r²SCAN run on AlO4RbSi (P6_3), constrained to the KAlSiO4 lattice finished: conduction-band effective mass = 0.47 m_e
r²SCAN run on cubic perovskite SrTaO3 (Pm-3m) finished: atomic volume = 13.2 Å^3/atom
GGA-PBEsol run on CdPd6Au (P4/mmm) finished: crystallographic density Dx = 12.86 g/cc, average nearest-neighbor distance ⟨dNN⟩ = 2.781 Å, unit-cell parameter a = 3.939 Å, length of lattice vector c = 7.889 Å, mean distance d_avg of the 12 nearest atoms from the Cd site = 2.792 Å
GGA-PBE run on Pt2Ni2GeSi3 (Pm), +2% biaxial strain in the (100) plane finished: mean density of states in a window of roughly ±0.2 eV centred on EF = 0.293 states/eV per atom, E_strained − E_unstrained = 8.006 meV per atom, avg. in-plane stress (+ = tension) = 4.383 GPa
MACE-MPA-0 (machine-learned potential) run on ordered PbSe0.5Te0.5 (P4mm), -0.5% uniaxial strain parallel to [001] (remark: without LO-TO splitting) finished: maximum zone-center phonon frequency (no LO-TO splitting) = 99 cm^-1
r2SCAN+rVV10 run on Ag4La2MgTl (P4/mmm) finished: mean density of states in a window of roughly ±0.2 eV centred on EF = 0.688 states/eV per atom
RPBE run on SrCaAl4Si4 (P2/m) finished: theoretical band gap = 0.00 eV
rigid-ion Morse (force field) run on O8Si3Zr (P-4m2), -3% isotropic strain within the (001) plane finished: E_strained − E_unstrained = 10.83 meV per atom, avg. in-plane stress (+ = tension) = -2.904 GPa
GGA-PBEsol run on B2CLuNi2 (I4/mmm), +3% biaxial strain in (001), no Poisson relaxation finished: average nearest-neighbor distance ⟨dNN⟩ = 1.865 Å, shortest bond length from Ni to its first coordination sphere = 2.089 Å, maximum first-shell bond length around nickel = 2.089 Å
GGA-PBEsol run on CoHf (Pm-3m), constrained to the TiCo lattice finished: net spin moment = 0.00 Bohr magnetons per atom
GGA-PBEsol run on YScTa2O8 (P2), -1.6% biaxial strain in the (001) plane finished: atomic volume = 11.8 Å^3/atom
WC run on CuNi (Pm-3m) finished: net spin moment = 0.01 Bohr magnetons per atom
PBE+D2 run on Sn4S5Se3 (Cm) (remark: doubtful: it includes the strain energy of another functional's geometry) finished: heat of formation = -0.44 eV per atom
AM05 run on C2NbSc (R-3m), +1% biaxial strain in (0001), no Poisson relaxation finished: DOS(EF) = 0.166 states/eV per atom, mean carrier speed at the Fermi energy = 5.290 10⁵ m/s
PET-OMAD-S (machine-learned potential) run on FeSi-type CrSi finished: atomic volume = 11.7 Å^3/atom [lab value: volume 12.33 Å³/atom (diffraction)]
GGA-PBEsol run on GeMnTe2 (Pmmm) finished: heat of formation = -0.03 eV per atom